Crystal & Symmetry & System & Theory & Remark & Formation enthalpy [eV per atom] & observed \\
\hline
Hf$_{3}$As$_{2}$S$_{3}$ & P-62m & - & PET-OMAD-S (machine-learned potential) & - & -1.16 & - \\
strontium cerate & P3m1 & - & PBE+D3(BJ) & doubtful: it includes the strain energy of another functional's geometry & -3.15 & SrCeO3 (Pnma): formation enthalpy -1687 kJ/mol (298.15 K, solution calorimetry in HCl + KI) \\
NbZrHfN$_{3}$ & Imm2 & - & DFT-PBEsol & - & -1.73 & - \\
titanium disulfide & P-3m1 & isolated sheet, 1-layer-thick film & PBE+D3(BJ) & - & -1.30 & - \\
HfGeO4 & Pmn21 & - & DFT-PBE & doubtful: it includes the strain energy of another functional's geometry & -2.39 & - \\
ZrHf$_{2}$S$_{3}$Se$_{3}$ & Cm & isolated sheet, 1-layer-thick film & PET-OMAD-S+D3(BJ) (machine-learned potential) & - & -1.35 & - \\
Sn$_{2}$ZrGeSi$_{2}$N$_{8}$ & Pm & - & AM05 & doubtful: it includes the strain energy of another functional's geometry & -0.43 & - \\
NiPtTi$_{2}$Si$_{2}$ & P2$_{1}$/m & - & MACE-MPA-0 (machine-learned potential) & - & -0.93 & - \\
SnHfS$_{3}$O & Cm & - & DFT-r2SCAN & - & -1.41 & - \\
rammelsbergite (nickel diarsenide) & - & - & DFT-PBE & doubtful: it includes the strain energy of another functional's geometry & -0.25 & - \\
CoNiAl2 & Pmm2 & - & DFT-PBE & - & -0.35 & - \\
Nb$_{2}$Br$_{3}$Cl$_{5}$ & P1 & - & vdW-DF-cx & - & -1.63 & - \\